Computed values

SnSe in Fmm2 | HSE06 (remark: doubtful) | calculated smallest direct gap: 1.092 eV [expt.: SnSe (orthorhombic layered Pmcn, Pnma): smallest direct gap 1.05 eV (300 K, polarised white-light reflection/transmission)]
monoclinic PbBiO2F in No. 11, uniaxially strained by +1.5% along [001] | DD-r2SCANH | calculated smallest direct gap: 4.199 eV
orthorhombic BaZnO2 in No. 63, +3% equibiaxial strain in (010) | PBEsol | calculated smallest direct gap: 2.129 eV
tetragonal ZnGa2SiAs4 in No. 121, -2% equibiaxial strain in (100) | HSE06 | calculated smallest direct gap: 1.716 eV | energy relative to the unstrained cell: 7.300 meV/atom | mean in-plane stress, positive in tension: -2.687 GPa
orthorhombic SrPbHf2O6 in No. 44, ε = +2% along [001], all other strain components zero | r2SCANh | calculated smallest direct gap: 4.889 eV
orthorhombic CsRbAuBi in No. 40, at the lattice parameters of CsKAuBi | HSE06 | calculated smallest direct gap: 1.471 eV
monoclinic MgGaTlSe2Te2 in No. 5, [001]–[010] shear strain: +1.5% | r2SCANh | calculated smallest direct gap: 1.360 eV
Ba2AlNbO6 in Fm-3m, +1% uniaxial strain along [111] | LDA | calculated smallest direct gap: 2.977 eV
Ga4P2AsSb in P-4m2 | HSE06 | calculated smallest direct gap: 1.267 eV
KCuO in I4/mmm, +1.5% biaxial strain in the (001) plane | PBEsol | calculated smallest direct gap: 1.260 eV
trigonal Sn3PtS6Se2 in No. 156, uniaxially strained by +1.2% along [11-20] | HSE12 | calculated smallest direct gap: 2.400 eV
trigonal Bi4P2S3 in No. 164 | sX-LDA | calculated smallest direct gap: 0.749 eV
tetragonal Li3PSe4 in No. 121 | HISS | calculated smallest direct gap: 3.478 eV
wurtzite CdO in No. 186, initial structure: wurtzite | HSE06 | calculated smallest direct gap: 1.124 eV [expt.: CdO (cubic, Fm-3m): smallest direct gap 2.27 eV]
tetragonal Cs2Na2OIBr in No. 107 | GW (G0W0@PBEsol) | calculated smallest direct gap: 2.917 eV
rhombohedral CsGaS2 in No. 166, at the lattice parameters of CsScS2 | WC | calculated smallest direct gap: 1.217 eV
monoclinic HfSe3 in No. 11, uniaxially strained by -1.5% along [010] | HSE06+D3(BJ) | calculated smallest direct gap: 0.847 eV | energy relative to the unstrained cell: 2.360 meV/atom | uniaxial stress, positive in tension: -2.137 GPa
Mg4ZnCdSe6 in C2/m | PBEsol | calculated smallest direct gap: 0.795 eV
orthorhombic Mg3ZnO4 in No. 47, P = 16 GPa | HSE06 | calculated smallest direct gap: 6.059 eV
tetragonal Ga2AlPAs2 in No. 119, P = 1 GPa | B3PW91 | calculated smallest direct gap: 2.561 eV
monoclinic ScIn2GaN4 in No. 12 | PBEsol | calculated smallest direct gap: 1.298 eV
rock-salt BaTe, +3% equibiaxial strain in (110) | LAK | calculated smallest direct gap: 2.351 eV
tetragonal KCdCl2Br in No. 123 | r2SCANh | calculated smallest direct gap: 3.509 eV
tetragonal ZnO in No. 108 | optB88-vdW | calculated smallest direct gap: 1.146 eV [expt.: ZnO (wurtzite, P63mc): band gap 3.37 eV (bulk)]
Rb2InBiI6 in R-3 | HSE06 | calculated smallest direct gap: 1.456 eV
β-Al2TiO5 in Cmcm | B3LYP | calculated smallest direct gap: 5.267 eV
MgCdS2 in P3m1, -1% uniaxial strain along [1-100] | RS-DDH | calculated smallest direct gap: 3.334 eV
cubic AlN in No. 216, P = 16 GPa | vdW-DF2 | calculated smallest direct gap: 4.799 eV [expt.: AlN (F-43m): smallest direct gap 5.93 eV (film, spectroscopic ellipsometry)]
Pb3Sn2S2Se3 in R3m | HSE06 | calculated smallest direct gap: 0.462 eV
GaAlS2Se in Cm, +2.4% uniaxial strain along [010] | GW (G0W0@HSE06) | calculated smallest direct gap: 3.636 eV
rhombohedral ScAlN2 in No. 160, at the lattice parameters of GaAlN2 | LDA | calculated smallest direct gap: 2.674 eV
tetragonal MgCdZn2Te4 in No. 111 | evGW0@r2SCAN | calculated smallest direct gap: 2.502 eV